* layered LiCrO2 (R-3m): Boltzmann equation in r2SCAN+U (remark: without scattering by spins) ratio of the best direction's lattice thermal conductivity to the worst's at 300 K by the Boltzmann equation in r2SCAN+U 3.83, lattice thermal conductivity in its worst direction at 300 K by the Boltzmann equation in r2SCAN+U 5.29 W/(m K), mean lattice thermal conductivity in r2SCAN+U at 300 K 15.27 W/(m K)
* ε-Hf₃N₂: anisotropic Eliashberg theory in r2SCAN superconducting temperature by anisotropic Eliashberg theory in r2SCAN 0.0 K
* CaMg₃O₄ (Imm2): r2SCAN meta-GGA density 2.97 g/cm³, energy above competing phases 163 meV/atom, cohesive energy 5.19 eV/atom
* double perovskite Sr₂InTaO₆: HSE06 hybrid DFT theoretical least direct gap 6.01 eV, theoretical band gap with spin-orbit coupling 5.86 eV, density 7.04 g/cm³, energy above competing phases -40 meV/atom [experimental value: band gap = 3.84 eV (powder, diffuse reflectance)]
* YMoC₂ (Pnma): phonons alone in r2SCAN, at 300 K mean free path of electrons at 300 K in r2SCAN, with any correction for spin-orbit coupling 4.8 nm, phonon-limited resistivity at 300 K 48.93 μΩ cm
* CdAl₄Sb₄S (Cm): r2SCAN+rVV10 density 4.36 g/cm³, energy above competing phases 18 meV/atom, cohesive energy 3.42 eV/atom
* Cd₃BeSe₄ (I4̄2m): r2SCAN meta-GGA net moment 0.0 μB per atom
* Ga₄GeS₄ (Pa3̄): r2SCAN+rVV10 net moment 0.0 μB per atom
* Sc₂NiAs (Amm2): Meep, on r2SCAN+rVV10 wire-grid extinction ratio at 193 nm 20.9 dB, wire-grid transmittance at 193 nm 28 %
* ZnIn2GeN4 (I-42m), (001) surface: r2SCAN meta-GGA (remark: may be polar) surface energy 2.3 J/m²
* HfTiPd6 (P63/mmc): r2SCAN meta-GGA theoretical band gap 0.0 eV
* Ni₄FeS₄ (I4̄2m): r2SCAN meta-GGA density 5.17 g/cm³, energy above competing phases 56 meV/atom, cohesive energy 4.31 eV/atom, states at Fermi level 0.60 per eV per atom